calcium fluoride (CaF2) (Fm-3m); r2SCAN+rVV10; total (electronic + ionic) dielectric constant 6.9 [measured: static permittivity 6.798 (300 K, capacitance at 1 kHz)]
SrZnBi2 (I4/mmm), (114) facet; GGA-PBEsol; surface energy σ 0.58 J/m2
SrMn2P2 (I4/mmm); HSE; theoretical Eg 1.08 eV
AgGe2Te3 (Immm), (101) facet; r2SCAN+rVV10; surface energy σ 0.46 J/m2
Bi3ScO6 (Ia-3); HSE; theoretical Eg 3.26 eV
ScGa (Pm-3m); r²SCAN; magnetic moment per atom 0.00 Bohr magnetons per atom
Mn3FeGe2 (Ibam), (010) facet; r²SCAN; surface energy σ 0.98 J/m2
rhombohedral germanium telluride; QSGW with the vertex; quasiparticle band gap from QSGW including vertex corrections 0.79 eV; minimum direct band gap from QSGW with vertex corrections 0.98 eV [measured: band gap 0.6 eV (distorted rock salt)]
B20 rhodium silicide (P213); GGA-PBEsol; incompressibility 248 GPa
La3GaO6 (Cmc21); r2SCANh; theoretical Eg 5.31 eV
NaNbN2 (R-3m); r²SCAN; modulus of rigidity (G) 103 GPa; Young's modulus E 249 GPa
ZrTiInN (P-3m1); HSE; largest site-resolved magnetic moment 0.10 μB; μ0M 0.03 T
BaHgSnS4 (Ama2); HSE; mean atomic volume 28.7 Å³ per atom [measured: BaHgSnS4 (Pnn2): volume 27.66 Å³/atom (diffraction)]
AgIn2AsS2 (I-4m2); r2SCAN+rVV10; mean atomic volume 25.5 Å³ per atom
AgZn3 (P-6m2); r²SCAN; incompressibility 98 GPa
Rb2ZrTe3 (P21/c); AMSET without the carriers' screening of phonons (r2SCAN's bands fitted to HSE06's, with spin-orbit coupling); relative contribution of polar optical phonons to electron scattering in the pure crystal at 600 K 89 %; n-type power factor anisotropy at 600 K (AMSET, best-axis peak over worst-axis value at the same doping) 104.9; AMSET-calculated best-axis power factor (PF) at 600 K, maximized over electron concentration 12.2 μW/(cm K²); electron conductivity σn at 600 K (10¹⁹ electrons/cm³, AMSET) 11 S/cm; electron drift mobility μ computed using AMSET at a carrier density of 10¹⁹ cm⁻³ and 600 K 7 cm2/V·s
In2V2O7 (C2/m), gap: HSE06, wavelength: 589, thickness: 500; r2SCAN+U; theoretical Kane energy parameter of the lowest vertical band-to-band transition 0.46 eV
Sc4Bi3Se (R-3m), spin-orbit: if heavy; the bands' velocities (r2SCAN, with PBEsol's spin-orbit correction); r²SCAN intraband plasma frequency with spin-orbit coupling correction, if any 2.58 eV
FeIrBr6 (P-31c); r2SCAN+U+rVV10; magnetic moment per atom 0.00 Bohr magnetons per atom
Ca2MnTiO5 (Ima2); r2SCAN+U; modulus of rigidity (G) 56 GPa; Young's modulus E 148 GPa
ordered HgSn0.5Si0.5P2 (I-4), temperature: 300, mass of: Hg, mass: 24.3; Boltzmann equation in r2SCAN, with Hg's mass set to 24.3; Tr(κph)/3 at T = 300 K from the phonon Boltzmann equation at the r2SCAN level, with one atomic species assigned a different mass 7.09 W/(m K); r2SCAN Boltzmann-transport lattice thermal conductivity κl along the best-conducting direction at 300 K after mass substitution on one element 7.23 W/(m K); minimum over directions of the lattice thermal conductivity κl at 300 K from r2SCAN Boltzmann transport with mass substitution on one element 6.80 W/(m K); lattice thermal conductivity anisotropy κ_max/κ_min at 300 K with one element's mass changed (BTE, r2SCAN) 1.06; mean phonon thermal conductivity of the isotopically pure crystal at 300 K from the Boltzmann transport equation in r2SCAN, with the mass of one element altered 7.17 W/(m K); average phonon linewidth-to-frequency ratio at 300 K from the r2SCAN Boltzmann transport equation with the mass of one element modified 2.21 %
forsterite (Mg2SiO4) (Pnma); r2SCAN0, of the electrons alone, at long wavelengths; linear birefringence 0.029; RI 1.615 [measured: size of the birefringence 0.035 (forsterite, at 589 nm), refractive index 1.66 (forsterite, at 589 nm)]
NiAs-type PtPb; r²SCAN; E_form -0.31 eV atom⁻¹ [measured: formation enthalpy -69 kJ/mol, or -0.36 eV per atom (give or take 0.034, by direct synthesis calorimetry)]
Al2Te2Se (Cc); HSE; theoretical Eg 2.83 eV